r²SCAN predicts that Ba2CdP2 (Cmc2_1) has a volume of 30.8 Å³ per atom.
r²SCAN predicts that Y6Bi17NbO36 (P1) has a volume of 16.9 Å³ per atom.
r²SCAN gives La2Rh3Ga (R-3m) a volume of 19.1 Å³ per atom.
r²SCAN gives NbW4 (C2/m) a volume of 16.2 Å³ per atom.
r²SCAN gives Sr24Nb15VO64 (R3m) a volume of 15.6 Å³ per atom.
r2SCAN+rVV10 predicts that SrSn3Se4 (Pm-3m) has a volume of 27.9 Å³ per atom.
r²SCAN predicts that Dy5Tl3 (I4/mcm) has a volume of 28.6 Å³ per atom.
r²SCAN predicts that Y2Zn2Ga3 (Cmcm) has a volume of 19.4 Å³ per atom.
HSE06 predicts that ZnBeSe2 (I-42d) has a volume of 19.9 Å³ per atom.
r²SCAN predicts that YZr3N4 (Cmmm) has a volume of 12.6 Å³ per atom.
r²SCAN gives Ca2ZnO3 (Cmc2_1) a volume of 14.7 Å³ per atom.
r2SCAN+rVV10 gives Tl2Ba3O6 (I4/mmm) a volume of 18.2 Å³ per atom.
r²SCAN gives Mg15Hf48FeN16 (Fmm2) a volume of 17.6 Å³ per atom.
r²SCAN gives Pt32Be (Pm-3m) (no spin) a volume of 15.2 Å³ per atom.
r²SCAN gives LaMg3Al8 (P3m1) a volume of 19.4 Å³ per atom.
HSE06 predicts that Ca20Ge9Si3O44 (P1) has a volume of 13.6 Å³ per atom.
r2SCAN+U gives CoTiAs2O6 (C2/c) a volume of 13.0 Å³ per atom.
r2SCAN+rVV10 predicts that Y4GaN3 (P6_3/mmc) has a volume of 17.1 Å³ per atom.
r2SCAN+rVV10 predicts that Bi4As2S3 (P-3m1) has a volume of 26.4 Å³ per atom.
r2SCANh gives Y3Bi8ScTa4O28 (P2/m) a volume of 14.3 Å³ per atom.
r²SCAN predicts that Gd2S3-type Y2O3 (Pnma) has a volume of 12.8 Å³ per atom. Experimentally, Y2O3 (Ia-3) has a volume of 14.87 Å³/atom (diffraction).
r2SCAN+rVV10 gives Li5BaAg2 (Immm) a volume of 23.7 Å³ per atom.
r²SCAN gives CsCrO3Cl (P2_1/c) a volume of 22.8 Å³ per atom.
r²SCAN predicts that Au3Sn (I4/mmm) has a volume of 19.0 Å³ per atom.
r²SCAN gives Pt2CuIn (P4/mmm) a volume of 15.4 Å³ per atom.
r²SCAN predicts that MnFeSi2 (Immm) has a volume of 12.3 Å³ per atom.
r²SCAN predicts that Rb2ZrTe3 (P2_1/c) has a volume of 39.8 Å³ per atom.
r²SCAN gives TmNi2Si2 (I4/mmm) a volume of 14.4 Å³ per atom.
revTPSS predicts that Mg2Pd5Pt4 (P-1) has a volume of 14.9 Å³ per atom.
r²SCAN predicts that CaIrB (Cmce) has a volume of 17.9 Å³ per atom.
r²SCAN predicts that beta-Ga2O3 (C2/m) has a volume of 10.6 Å³ per atom. In the lab, Ga2O3 (C2/m) shows a volume of 10.44 Å³/atom (273 K, diffraction).
r2SCAN+U predicts that Cs2CoO3 (Cmce) has a volume of 21.7 Å³ per atom.